Calculated properties

When La2SSe2 (No. 187) (ε_biax = -0.5% in the (10-10) plane) is calculated with HSE06@PBE, the calculated smallest direct gap is 2.633 eV.
We ran PBE on ordered Mg0.5Hg0.5Se (No. 160) (+1.6% biaxial (0001) strain at constant perpendicular cell length) (remark: doubtful: the gap is so narrow that the bands may be crossed or inverted) and found that its calculated smallest direct gap is 0.126 eV.
When ordered MgS0.5Se0.5 (No. 115) (+0.8% axial strain in the [001] direction) is calculated with PBE+D3(BJ), the calculated smallest direct gap is 2.876 eV.
We ran PBEsol on Mg2LaTaO6 (magnesium lanthanum tantalum oxide) (No. 148) (ε_biax = +2% in the (0001) plane) and found that its calculated smallest direct gap is 3.936 eV.
Experiment gives unstrained TiO2 (rutile, P42/mnm) a smallest direct gap of 3.2 eV. When rutile TiO2 (ε_biax = +0.75% in the (001) plane) is calculated with GW (G₀W₀@PBE), the calculated smallest direct gap is 3.052 eV.
We ran HSE06@PBE on SnGe2SeTe2 (No. 156) (ε_biax = -0.75% in the (0001) plane) and found that its calculated smallest direct gap is 0.530 eV.
We ran HSE06 on Ba3Si2 (P43212) and found that its calculated smallest direct gap is 0.916 eV.
When BaAl2SnO6 (barium aluminum tin oxide) (No. 155) is calculated with HSE06@PBE, the calculated smallest direct gap is 1.728 eV.
When TiSiO4 (No. 164) (under 8 GPa pressure) is calculated with GLLB-SC, the calculated smallest direct gap is 5.766 eV.
Measurements on unstrained W0.5Mo0.5Se2 (alloy, P63/mmc) find a smallest direct gap of 1.56 eV (optical absorption at room temperature). When ordered W0.5Mo0.5Se2 (No. 187) (+3% biaxial (0001) strain at constant perpendicular cell length) is calculated with PBE0, the calculated smallest direct gap is 2.234 eV.
When LiNbO3 (R3c) is measured, the smallest direct gap is 4.0 eV (single crystal, 298 K, direct transition). We ran HSE06@PBE on paraelectric LiNbO3 and found that its calculated smallest direct gap is 4.675 eV.
When brownmillerite Sr2In2O5 (Ima2) (+1.6% uniaxial strain along [100]) is calculated with TPSS, the calculated smallest direct gap is 1.073 eV.
We ran GW (G₀W₀@PBEsol) on ordered Sc0.5Al0.5N (No. 156) (under 3 GPa pressure) and found that its calculated smallest direct gap is 4.569 eV.
We ran PBE on KCaCO3F (No. 187) (cell parameters taken from KSrCO3F) and found that its calculated smallest direct gap is 3.960 eV.
We ran AM05 on AuScF4 (Cmmm) and found that its calculated smallest direct gap is 1.002 eV.
When a sheet of Sb2Se2Te (-0.8% biaxial strain in its plane) is calculated with HSE06@PBE, the calculated smallest direct gap is 1.241 eV.
We ran LDA on ZrSnS3Se (No. 156) (ε_biax = -1.2% in the (0001) plane) and found that its calculated smallest direct gap is 1.137 eV.
We ran HSE06@PBE on PbCdTe2 (Cm) and found that its calculated smallest direct gap is 1.646 eV.
We ran HSE06@PBE on BeHgZn2Te4 (C2) (+2.4% biaxial strain in the (001) plane, other dimensions held) and found that its calculated smallest direct gap is 1.538 eV.
As measured, GeO2 (P3121) has a band gap of 6.6 eV (hexagonal, quartz type). When alpha-quartz GeO2 is calculated with HSEsol, the calculated smallest direct gap is 5.098 eV.
We ran PBEsol on ordered Cd0.75Zn0.25S0.75Se0.25 (No. 160) (ε_biax = +1.6% in the (10-10) plane) and found that its calculated smallest direct gap is 0.883 eV.
We ran HSEsol on a 2D form of ScSbSeTe2 and found that its calculated smallest direct gap is 1.328 eV.
When LaBiAl2O6 (lanthanum bismuth aluminum oxide) (No. 121) is calculated with LDA, the calculated smallest direct gap is 2.319 eV.
When ordered InP0.5Sb0.5 (No. 115) is calculated with HSE06, the calculated smallest direct gap is 0.538 eV.
As measured, GeS (Pnma) has a smallest direct gap of 1.7 eV (single crystal, 20 K, photoreflectance). When GeS (No. 63) is calculated with HSE06@PBE (remark: doubtful), the calculated smallest direct gap is 1.459 eV.
When a sheet of InSbSe2Te is calculated with r²SCAN, the calculated smallest direct gap is 1.317 eV.
We ran PBEsol on ZnSiN2 (No. 160) (ε_biax = -1.6% in the (0001) plane) and found that its calculated smallest direct gap is 0.804 eV.
Experimentally, unstrained BaTiO3 (tetragonal, P4mm) has a smallest direct gap of 3.13 eV (single crystal, 298 K, from k^2 extrapolation, optical absorption edge). When tetragonal BaTiO3 (P4mm) (on the lattice of PbTiO3) is calculated with GW (G₀W₀@PBE), the calculated smallest direct gap is 4.170 eV.
We ran LDA+SOC on a 2D form of AgBiCl4 (silver bismuth chloride) and found that its calculated smallest direct gap is 1.219 eV.
We ran PBEsol on ordered NaCl0.8Br0.2 (No. 166) (ε_biax = -1.2% in the (11-20) plane) and found that its calculated smallest direct gap is 4.175 eV.
When Y3ScIn4B4N12 (No. 156) is calculated with HSE06, the calculated smallest direct gap is 1.221 eV.
We ran HSE06@PBE on NaLiAl2O4 (C2/m) (+2.4% shear strain between [001] and [010]) and found that its calculated smallest direct gap is 7.410 eV.